When BaSi6N8 in Imm2, no. 44 is calculated with AFQMC on cohesion (against r2SCAN), the AFQMC correction to the cohesive energy is 0.06 eV per atom.
When Ca3SiBr2 in Immm, no. 71 is calculated with r2SCAN+rVV10, the magnetic moment per atom is 0.00 μ_B/atom.
We ran r2SCAN+rVV10 on MgBe2Se3 in Cc, no. 9 and found that its magnetic moment per atom is 0.00 μ_B/atom.
When scheelite-type BaWO4 in I41/a is calculated with r2SCAN+U, the rigidity modulus is 26 GPa and the modulus of elasticity is 69 GPa.
When CuFeO2 (R-3m) is measured, the saturation moment per atom is 1.25 μB (delafossite, rhombohedral, powder, in a saturating field, 8 K, pulsed-field magnetization). When delafossite cuprous ferrite is calculated with r2SCAN+U, the magnetic moment per atom is 0.00 μ_B/atom.
We ran r2SCAN on Fe2Ir in I4/mmm, no. 139 and found that its magnetic moment per atom is 2.31 μ_B/atom.
When the (1 1 0) surface of Pd2Ag5Au2 in P-1, no. 2 is calculated with r2SCAN, the surface energy γ is 1.02 J/m^2.
When Sm3Au3Bi4 in I-43d, no. 220 is calculated with HSE06 (remark: 4f levels left out), the calculated smallest direct gap is 0.82 eV.
When the (2 1 0) surface of CaPbTe2 in P4/mmm, no. 123 is calculated with r2SCAN+rVV10, the surface energy γ is 0.49 J/m^2.
We ran r2SCAN on Ba3(BO3)P in P63/mmc, no. 194 and found that its E_f is -2.50 eV per atom.
We ran r2SCAN+rVV10 on Li2B2Se5 in C2/c, no. 15 and found that its magnetic moment per atom is 0.00 μ_B/atom.
When the (10-11) surface of Ba2H3Br in P-3m1, no. 164 is calculated with r2SCAN, the surface energy γ is 0.35 J/m^2.
We ran r2SCAN on Sc6MnSb2 in P-62m, no. 189 and found that its magnetic moment per atom is 0.14 μ_B/atom.
When Li2CaSiO4 (lithium calcium silicate) in I-42m, no. 121 is calculated with derived from AFQMC on cohesion (with the RPA's size correction), the electron correlation contribution to the cohesive energy is 1.69 eV per atom.
We ran linear response in r2SCAN on Ti2ZnGa3 in Cmmm, no. 65 and found that its electron-phonon mass enhancement parameter λ at the r2SCAN level is 0.25.
When MgAl2Te2S2 in R-3m, no. 166 is calculated with r2SCAN+rVV10, the magnetic moment per atom is 0.00 μ_B/atom.